According to rev-vdW-DF2, Mo1 Se4 Zr1 (space group No. 187) (at 6 GPa) has a volume of 20.4 Å³/atom.
At the DFT-LDA level, B1 LiCl (biaxial ε<sub>∥</sub> = +1%, (001) plane) shows a mean electron mass of 0.46 m_e.
According to PET-OMat-S (machine-learned potential), Co1 Fe2 Mn2 Ni3 (space group No. 99) (biaxial ε<sub>∥</sub> = +3%, (001) plane) has an energy relative to the unstrained cell of 5.507 meV/atom and a mean in-plane stress, positive in tension of 1.085 GPa.
According to rev-vdW-DF2, Mo1 Se4 Sn1 (space group No. 164) has a volume of 22.8 Å³/atom.
According to DFT (PBE), NaLiTaVO6 (space group R3) (-1.2% biaxial strain in the (11-20) plane) has a calculated smallest direct gap of 2.203 eV.
According to HSE06@PBE, h-BN (+3.6% [1-100] uniaxial strain) has a calculated band gap of 4.64 eV. In the lab, unstrained BN (h-BN, P63/mmc) shows a band gap of 5.9 eV (approximate).
According to GFN1-xTB (tight binding), Pt2 Se6 Zr1 (space group No. 164) (remark: doubtful: it relaxed to a cell whose proportions differ from the given one's by over 8%) has a density of states within about 0.2 eV of the Fermi level of 0.421 states/eV per atom.
At the DFT-LDA level, a 2D sheet of Mo3 S8 W1 (biaxial in-plane strain ε = +0.8%) shows a calculated smallest direct gap of 1.761 eV.
According to DFT-LDA, Pt3 V1 (space group No. 221) has an energy of formation of -0.44 eV/atom. When Pt3 V1 (I4/mmm) is measured, the formation enthalpy is -110 kJ/mol (direct synthesis calorimetry at 1473 K).
According to DFT-LDA, Ga4 S1 Se2 Te1 (space group No. 156) has a mean electron mass of 0.09 m_e.
According to PBEsol+D3(BJ), Bi2 O2 Se1 (space group No. 139) (-1.6% [001] uniaxial strain) has a volume of 17.9 Å³/atom. In experiments on unstrained Bi2 O2 Se1 (I4/mmm), the volume is 18.49 Å³/atom (diffraction).
According to DFT (PBE), B2 AlIr (space group Pm-3m) has a mean Fermi velocity of 4.455 10⁵ m/s.
At the DFT (PBEsol) level, Al3 In1 Mg3 O12 Sc2 (space group No. 8) (ε<sub>biax</sub> = +1.5% in the (001) plane, all other strains zero) shows a calculated smallest direct gap of 3.451 eV.
At the DFT (PBE) level, Ca3 Mg1 Ni14 (space group No. 160) shows a largest spin moment on one atom of 0.460 μB.
According to DFT-LDA, Ga1 N4 Sc3 (space group No. 166) has a mean electron mass of 0.33 m_e.
According to DFT (PBEsol), a 2D sheet of Hf3 S5 Se1 has an electron affinity of 5.15 eV.
At the DFT (PBEsol) level, a sheet of HfPtS2Te2 (+1% uniaxial strain in its plane, at right angles to a shortest lattice vector) shows a density of states within about 0.2 eV of the Fermi level of 0.284 states/eV per atom, an energy relative to the unstrained cell of 0.295 meV/atom and a uniaxial stress, positive in tension of 0.399 N/m.
According to rev-vdW-DF2, S7 Se1 W4 (space group No. 156) (-3% [11-20] uniaxial strain) has a calculated band gap of 0.85 eV.
At the PET-MAD-S 1.6 (machine-learned potential) level, Al1 F12 Ga1 Na6 (space group No. 166) shows a lowest optical phonon at the zone centre (negative if imaginary) of -135.9 cm⁻¹.
At the DFT (PBE) level, Al2 Ga4 N5 P1 (space group No. 156) (biaxial ε<sub>∥</sub> = +1.2%, (0001) plane) shows a lattice constant a of 3.322 Å, a lattice constant c of 16.16 Å, a density of 4.665 g/cm³, a mean distance to the nearest neighbour of 1.982 Å, a shortest distance from P to its first shell of neighbours of 2.229 Å and a longest distance from P to its first shell of neighbours of 2.392 Å.
According to PET-MAD-S 1.6 (machine-learned potential), NaLiCl2 (space group P4/mmm) (remark: without LO-TO splitting) has a top optical phonon of 246 cm-1.
At the MACE-MPA-0+D3(BJ) (machine-learned potential) level, Sn3S4Se2 (space group P3m1) shows a lowest optical phonon at the zone centre (negative if imaginary) of 19.94 cm⁻¹.
At the DFT-LDA level, B2 N3 Sc1 (space group No. 193) shows a lowest optical phonon at the zone centre (negative if imaginary) of -165.1 cm⁻¹.
According to DFT (r2SCAN), Fe1 H1 I1 (space group No. 194) (remark: not the ground state; doubtful: it includes the strain energy of another functional's geometry) has an energy of formation of 0.22 eV/atom.